We ran r2SCAN meta-GGA on Ge substituting for Sn in Ba3SnN (Pm-3m) (1 in 8) and found that its substitutional energy is 0.71 eV.
When MgCd4S5 (I-4m2) is calculated with r2SCAN meta-GGA, the ΔHf is -0.99 eV per atom.
We ran optB86b-vdW on Mo2Si3Ti3 (Amm2, no. 38) and found that its D(E) averaged from about 0.4 eV below to about 0.4 eV above EF is 0.766 states/eV per atom.
We ran MACE-MPA-0 (machine-learned potential) on ferruccite (NaBF4) (Cmcm) and found that its cell volume per atom is 12.8 Å³/atom. In experiments on NaBF4 (Cmcm), the volume is 12.11 Å³/atom (diffraction).
When SrCrO4 (I41/a) is calculated with HSE06 hybrid DFT, the a-axis length is 5.195 Å, the lattice parameter c is 12.39 Å, the mass density is 4.043 g cm⁻³, the average nearest-neighbor distance is 1.795 Å and the closest atom–atom distance is 1.628 Å. In experiments on SrCrO4 (monoclinic, P21/c), the density is 3.895 g/cm³ (288 K).
We ran r²SCAN-L on Ga substituting for Sn in SnSb2Te4 (R-3m) (1 in 4) (remark: doubtful: it includes the strain energy of another functional's geometry) and found that its substitutional energy is 0.29 eV.
We ran BLYP on an AgBi2Pt(10-10) slab (P-3m1, no. 164) (7.7 Å thick film) (remark: doubtful: it includes the strain energy of another functional's geometry) and found that its specific surface energy is 0.24 J/m².
We ran r2SCAN meta-GGA on Co3Pd2 (P3m1, no. 156) and found that its D(E) averaged from about 0.4 eV below to about 0.4 eV above EF is 0.801 states/eV per atom, its degree of spin polarisation around EF is -64.35 % and its highest spin magnetic moment among all atomic sites is 2.114 μB.
We ran r2SCAN meta-GGA on a 2D slab of GaIn3Se2Te2 (remark: doubtful) and found that its ionisation energy is 5.87 eV.
We ran HSE06 hybrid DFT on a neutral O vacancy (VO) (next to 1 Mg, 2 Rh and 1 Zn) in MgO8Rh3Zn2 (R-3m, no. 166) (28-atom supercell, elemental reference states) (remark: doubtful: it includes the strain energy of another functional's geometry) and found that its energy of formation is 3.36 eV.
When an Y-for-Pt substitution (YPt) in Cu3Pt (Pm-3m, no. 221) (1 of 8 replaced) is calculated with r²SCAN+SOC, the substitutional energy is 0.88 eV.
We ran GAM on a Ru-for-Ta substitution (RuTa) in M'-type O4TaY (1 of 4 replaced) (remark: doubtful: it includes the strain energy of another functional's geometry) and found that its substitutional energy is 7.08 eV.
We ran r²SCAN+D3(BJ)-ATM on a neutral S vacancy (VS) (site 2 of 3) in BS4SrY (P21/m, no. 11) (28-atom supercell, elemental reference states) and found that its energy of formation is 4.18 eV.
When a Pd3Zr(100) slab (I4/mmm, no. 139) (5.9 Å thick film) is calculated with SOGGA, the work function Φ is 4.26 eV.
We ran HSE06 hybrid DFT on a Ca3Ga2Pt4(010) slab (C2/m, no. 12) (6.4 Å thick film) and found that its theoretical energy band gap is 0.00 eV.
When a C2GeNb4Si(11-20) slab (P-6m2, no. 187) (4.8 Å thick film) is calculated with DFT (PBEsol), the work function Φ is 4.13 eV.